(11-20) ilmenite-type zinc metastannate surface in R-3, slab thickness = 8.0 Å by DFT-PBEsol → theoretical energy gap 1.4 eV; vs measured: bulk ZnSnO3 (R-3): band gap 3.7 eV (powder, optical absorption)
LaYAuZn in P4mm, point defect Au_{Y} (q = 0), supercell of 32 atoms by DFT-PBEsol → density of electronic states g(E) within roughly 0.4 eV on either side of the Fermi level 0.854 states/eV per atom
TaNb7AsP7 in P2, point defect Vac_{Nb} (q = 0) (site 5 of 5), vs. pure elements, 32 atoms/cell by r2SCAN+SOC (remark: doubtful: it includes the strain energy of another functional's geometry) → formation enthalpy 4.8 eV
stannite-type Cu2ZnGeTe4, point defect Ni_{Ge}, 1-in-4 replacement by PBEsol+DMFT → largest screened d-shell local moment in the paramagnetic phase 0.248 μB, largest equal-time local magnetic moment of any d shell 0.979 μB
SnGe8C in Cm by r2SCAN+SOC → density of electronic states g(E) within roughly 0.4 eV on either side of the Fermi level 0.077 states/eV per atom
Ni5Al2Ge in C2/m, point defect Zn_{Al}, 1-in-8 replacement by DFT-r2SCAN → unit-cell parameter a 5.214 Å, b-axis length 5.213 Å, lattice parameter c 7.204 Å, average nearest-neighbor distance at the 12-coordinate dopant site 2.532 Å, change in cell volume per atom -0.174 %
BaMgBi2O5 in Immm by DFT-r2SCAN → conduction-band effective mass 0.35 mₑ
Cd2HgSeTe2 in I-4m2 by DFT-HSE06 → theoretical energy gap 0.8 eV